| compound | symmetry | case | measured | functional | remark | result |
|---|---|---|---|---|---|---|
| YAlBN₃ | No. 156 | - | - | DFT-r2SCAN | - | E_f -0.8 eV/atom |
| PtNi₃Ge₄ | No. 6 | - | - | DFT-PBE | - | lattice parameter a 5.467 Å; lattice parameter b 3.565 Å; lattice parameter c 5.976 Å; ρ 9.435 g cm⁻³; average nearest-neighbor distance ⟨d_NN⟩ 2.394 Å; interaxial angle β in the conventional cell 90.14 ° |
| SiC (carborundum) | No. 156 | - | SiC (phase not stated): density 3.21 g/cm³ (platelets) | DFT-PBEsol | - | ρ 3.205 g cm⁻³; average nearest-neighbor distance ⟨d_NN⟩ 1.802 Å; lattice parameter a 2.715 Å; lattice parameter c 9.761 Å; mean distance between the carbon site and the 4 closest atoms 1.690 Å |
| Hf2ZrTiN4 | P2/m | -1% biaxial strain in the (001) plane | - | DFT-PBEsol | - | atomic volume 11 A^3/atom |
| rocksalt scandium(III) nitride | No. 225 | keeping the HfN lattice | ScN (Fm-3m): highest zone-centre phonon 340.7 cm⁻¹ (film, spectroscopic ellipsometry) | DFT-PBE | without LO-TO splitting | highest Γ-point phonon frequency 261 cm^-1 |
| WMoGeSi₃ | No. 8 | - | - | AM05 | - | density of states N(E) averaged over approximately E_F ± 0.2 eV 0.099 states/eV per atom |
| NbRh₃ | No. 221 | under 7.5 GPa pressure | NbRh3 (Pm-3m) at ambient pressure: volume 14.34 Å³/atom (diffraction) | DFT-r2SCAN | - | atomic volume 14 A^3/atom |
| beta-cobalt monoaluminide | - | biaxially strained by +1% in the (110) plane, cell otherwise fixed | - | DFT-PBE | - | density of states N(E) averaged over approximately E_F ± 0.2 eV 0.462 states/eV per atom; mean carrier speed at the Fermi energy 2.989 10⁵ m/s; energy difference ΔE with respect to the unstrained lattice 3.153 meV per atom; direction-averaged in-plane stress σ_ip (positive for tension) 4.182 GPa |
| SnSiGe₂ | No. 157 | biaxially strained by +1.5% in the (0001) plane | - | GFN1-xTB (tight binding) | - | atomic volume 26 A^3/atom |
| VFe2Co | P4/mmm | +0.75% uniaxial strain along [100] | - | DFT (LDA) | doubtful | density of states N(E) averaged over approximately E_F ± 0.2 eV 1.064 states/eV per atom; mean carrier speed at the Fermi energy 2.042 10⁵ m/s; spin polarisation of the electronic states near the Fermi level -67.16 %; largest atomic spin magnetic moment 1.669 Bohr magnetons |
| ScInN₂ | No. 123 | - | - | DFT-r2SCAN | - | electron effective mass m* 0.13 m0 |
| CrMoN₂ | No. 164 | - | - | DFT-r2SCAN | doubtful: it includes the strain energy of another functional's geometry | E_f -0.5 eV/atom |